Simulation summary

We ran PBEsol on GaMg2Si (C2) and found that its theoretical band gap is 0.00 eV.
When ZrNbAl4 (P6/mmm) is calculated with HISS+SOC, the theoretical band gap is 0.00 eV.
We ran SCAN0 on Nowotny–Juza AsLiMg and found that its theoretical band gap is 2.87 eV.
We ran r2SCAN+SOC on AsGaGe (R-3m) and found that its theoretical band gap is 0.32 eV.
When rocksalt hafnium nitride is calculated with PBEsol+SOC, the theoretical band gap is 0.00 eV. In the lab, it shows a band gap of 0 eV (a metal, no gap).
We ran HSE06 on Ag3AsS4 (silver thioarsenate) (Pmn21) and found that its theoretical band gap is 1.65 eV.
When CdPd5 (P4/mmm) is calculated with LDA, the theoretical band gap is 0.00 eV.
When F6NiZr (Fm-3m) (-0.75% biaxial strain parallel to (001)) is calculated with AM05, the theoretical band gap is 1.04 eV.
When zincblende zinc telluride (+1.5% shear, axes [001] and [110]) is calculated with HSE06, the theoretical band gap is 2.19 eV. As measured, unstrained ZnTe (F-43m) has a band gap of 2.39 eV (2 K).
We ran HSE06 on ordered AlP0.25Sb0.75 (P3m1) and found that its theoretical band gap is 0.79 eV.
We ran SCAN+rVV10 on AgInPbS3 (Cm) and found that its theoretical band gap is 1.57 eV.
We ran mBEEF on Hf2PdSi2 (Immm) and found that its theoretical band gap is 0.00 eV.
We ran HSE06+D3(BJ) on N9Sb (R-3) and found that its theoretical band gap is 3.85 eV.
We ran PBEsol on BrCs2IO8 (I-4m2) ((001)-plane biaxial strain: +1.5%, cell clamped out of plane) and found that its theoretical band gap is 2.53 eV.
We ran HSE06 on InAsO4 (indium arsenate) (Cmcm) and found that its theoretical band gap is 3.42 eV.
We ran r2SCAN+rVV10 on ordered Ge0.5Sn0.5 (Pmna) and found that its theoretical band gap is 0.00 eV.
We ran PBEsol0 on GaCl (Cmcm) and found that its theoretical band gap is 1.37 eV.
When CdInSrZn2 (Imm2) is calculated with HSE06, the theoretical band gap is 0.00 eV.
We ran HSE12 on GaIr2Mg (Fm-3m) and found that its theoretical band gap is 0.00 eV.
We ran rVV10 on SnS2 (tin disulfide) (I4/mmm) and found that its theoretical band gap is 0.00 eV. In the lab, SnS2 (2H polytype, hexagonal layered, P-3m1) shows a band gap of 2.48 eV (single crystal, 0 K, FTIR optical absorption).
When ordered GaP0.8As0.2 (R3m) (in the unit cell of Ga5P4Sb) is calculated with HSE06, the theoretical band gap is 1.78 eV. Experiment gives unstrained GaP0.8As0.2 (alloy, F-43m) a band gap of 2.2 eV (300 K).
We ran HSE06 on NiP (nickel monophosphide) (Cmcm) (in the unit cell of MoP) and found that its theoretical band gap is 0.00 eV.
When NZr4 (Cmmm) is calculated with WC, the theoretical band gap is 0.00 eV.
When As2P2SiSnZn2 (P1) is calculated with DD-r2SCANH, the theoretical band gap is 1.83 eV.